Simulation summary

vdW-DF2 run on CsNiCl3 (cesium nickel chloride) (P6_3/mmc, #194) finished: largest on-site spin moment = 1.428 μB; vs lab value: ordered moment = 1.1 μB (for Ni, neutron diffraction)
DFT-PBE run on MnInAlO4 (Imma) (remark: not the ground state) finished: largest on-site spin moment = 4.571 μB
PBE+D3(BJ) run on Cu2SeSO8 (Amm2, #38) finished: largest on-site spin moment = 0.657 μB
r2SCAN+rVV10 run on CdCl2-type cobalt chloride, free-standing 2D crystal, 3 layers thick finished: largest on-site spin moment = 2.603 μB
WC run on CrMnO4 (P2_1/m, #11) finished: largest on-site spin moment = 2.753 μB
HSE03 run on CrSBr (chromium sulfide bromide) (Pmmn, #59), free-standing 2D crystal, 1-layer-thick film finished: largest on-site spin moment = 3.038 μB
r2SCANh run on Li2VO3 (Cc, #9) finished: largest on-site spin moment = 0.834 μB
DFT (r2SCAN) run on Al2O3 (alumina) (R3m, #160), Al-site Zn (Zn(Al)) (5-fold site), substitution level 1/14 finished: largest on-site spin moment = 0.201 μB